First-principles data

When CoFe (space group No. 166) is calculated with DFT (PBE), the cell parameter a is 2.532 Å, the cell parameter along the c axis is 12.26 Å, the density ρ is 8.398 g/cm³, the avg. NN distance rNN is 2.512 Å and the shortest interatomic distance is 2.512 Å. When CoFe (phase not stated) is measured, the density is 8.3 g/cm³ (Permendur, nominal 50% Co).
We ran DFT (PBEsol) on antimony substituting for silicon (Sb_{Si}) in ordered Ge0.5Si0.5O2 (space group No. 20) (site fraction 1/4) and found that its cell parameter a is 7.278 Å, its unit cell dimension b is 6.965 Å, its cell parameter along the c axis is 7.414 Å, its average distance from the dopant site to its 4 nearest neighbors is 1.983 Å and its relative change in mean atomic volume is 7.285 %.
We ran PBE+D3(BJ) on tetradymite-type Sb2SeTe2 (space group No. 166) and found that its cell parameter a is 4.190 Å and its cell parameter along the c axis is 29.32 Å. In experiments on Sb2SeTe2 (R-3m), a = 4.188, c = 29.937 Å (302 K, diffraction).
We ran DFT (PBEsol) on AlRhCo2 (space group No. 47) and found that its cell parameter a is 2.622 Å, its unit cell dimension b is 3.559 Å and its cell parameter along the c axis is 5.079 Å.
We ran DFT (PBEsol) on antimony substituting for tin (Sb_{Sn}) in VFe2Sn (space group No. 225) (x_Sb = 12.5%) (remark: not the ground state) and found that its cell parameter a is 5.922 Å, its average distance from the dopant site to its 8 nearest neighbors is 2.522 Å and its relative change in mean atomic volume is 0.475 %.
When Fe6Co2PtNi3 (space group No. 38) is calculated with DFT (PBEsol), the cell parameter a is 3.521 Å, the unit cell dimension b is 5.051 Å and the cell parameter along the c axis is 15.15 Å.
We ran DFT (PBEsol) on InGa3As2P2 (space group No. 6) and found that its cell parameter a is 5.653 Å, its unit cell dimension b is 3.995 Å and its cell parameter along the c axis is 16.03 Å.
When NaTl-type LiZn (space group Fd-3m) is calculated with DFT (PBEsol), the cell parameter a is 6.070 Å, the density ρ is 4.296 g/cm³, the avg. NN distance rNN is 2.628 Å and the shortest interatomic distance is 2.628 Å. In the lab, it shows a = 6.221 Å (NaTl type (B32)).